Within rev-vdW-DF2, tetragonal GeTiO3 in P4mm is found to have a cell volume per atom of 13 A^3/atom.
Within DFT (PBE), LiPS3 in C2/m (+2% uniaxial strain along [010]) is found to have a cell volume per atom of 22 A^3/atom. Experiment gives unstrained LiPS3 (C2/m) a volume of 20.67 Å³/atom (diffraction).
MgHg2SeTe2 in P3m1 was studied in PET-OMAD-S+D3(BJ) (machine-learned potential), where its cell volume per atom equals 31 A^3/atom.
Within MACE-MPA-0 (machine-learned potential), hexagonal strontium indium arsenide (SrIn2As2) in P63/mmc (uniaxial [11-20] strain of -2.4%) is found to have a cell volume per atom of 29 A^3/atom.
KNbO3 in Amm2 (+1% uniaxial strain along [100]) was studied in DFT (PBE), where its cell volume per atom equals 13 A^3/atom. In experiments on unstrained KNbO3 (Amm2), the volume is 12.94 Å³/atom (diffraction).
Within GFN1-xTB (tight binding), trigonal indium gallium nitride (InGa2N3) in P3m1 (biaxial ε∥ = +2%, (0001) plane) is found to have a cell volume per atom of 15 A^3/atom.
θ-TaN in P-6m2 (+0.8% uniaxial strain along [1-100]) was studied in vdW-DF, where its cell volume per atom equals 11 A^3/atom. In the lab, unstrained TaN (P-6m2) shows a volume of 10.78 Å³/atom (diffraction).
FeSnN2 in P3m1 was studied in DFT-LDA, where its cell volume per atom equals 12 A^3/atom.
Within rigid-ion Morse (force field), cubic calcium zirconium titanium oxide (Ca2ZrTiO6) in Fm-3m is found to have a cell volume per atom of 13 A^3/atom.
monoclinic W2Mo2SeTe7 in Pm (uniaxial [010] strain of -0.5%) was studied in rev-vdW-DF2, where its cell volume per atom equals 25 A^3/atom.
Within r²SCAN+D3(BJ)-ATM, trigonal ordered InSe0.5S0.5 in P3m1 (P3m1 ordered phase, 33% dissimilar pairs) is found to have a cell volume per atom of 28 A^3/atom.
BaSrTi2O6 in Amm2 was studied in DFT (PBE), where its cell volume per atom equals 13 A^3/atom.
C15 LaNi2 (biaxial ε∥ = +1.5%, (111) plane) was studied in DFT (PBE), where its cell volume per atom equals 17 A^3/atom. In experiments on unstrained LaNi2 (Fd-3m), the volume is 16.29 Å³/atom (diffraction).
hexagonal potassium selenide (K2Se) in P63/mmc was studied in DFT-LDA, where its cell volume per atom equals 29 A^3/atom. In the lab, K2Se (Fm-3m) shows a volume of 37.69 Å³/atom (diffraction).
tetragonal lanthanum iron aluminum oxide (La3FeAl2O9) in P4/mmm (uniaxial [001] strain of -1%) was studied in DFT (PBEsol), where its cell volume per atom equals 11 A^3/atom.
Within PET-OMAD-S (machine-learned potential), orthorhombic Sn2CSi5 in Cmm2 (uniaxial [100] strain of -3%) is found to have a cell volume per atom of 20 A^3/atom.
Within r2SCAN meta-GGA, SrPbSn2O6 in I-42m is found to have a cell volume per atom of 13 A^3/atom.
Within PET-OMat-S (machine-learned potential), hexagonal Au-Al compound Au2Al in P63/mmc is found to have a cell volume per atom of 17 A^3/atom.
Within PET-OMat-S+D3(BJ) (machine-learned potential), cubic Rb2MnF6 (biaxial ε∥ = -1.6%, (111) plane) is found to have a cell volume per atom of 17 A^3/atom. Measurements on unstrained Rb2MnF6 (Fm-3m) find a volume of 16.64 Å³/atom (diffraction).
Within DFT (PBE), CuPTe2 in R3m (at 4 GPa) is found to have a cell volume per atom of 21 A^3/atom.
SnReTe4 in P3m1 was studied in rev-vdW-DF2, where its cell volume per atom equals 28 A^3/atom.
orthorhombic Fe-Co-Ni compound Fe2CoNi in Pmma (biaxial ε∥ = +2%, (010) plane) was studied in MEAM (force field) (remark: doubtful: it relaxed to a cell whose proportions differ from the given one's by over 8%), where its cell volume per atom equals 12 A^3/atom.
α-GeTe in R3m (uniaxial [11-20] strain of +1.5%) was studied in DFT-LDA, where its cell volume per atom equals 26 A^3/atom. As measured, unstrained GeTe (Fm-3m) has a volume of 27.16 Å³/atom (diffraction).
orthorhombic In2GaN2As in Imm2 was studied in DFT (PBEsol), where its cell volume per atom equals 17 A^3/atom.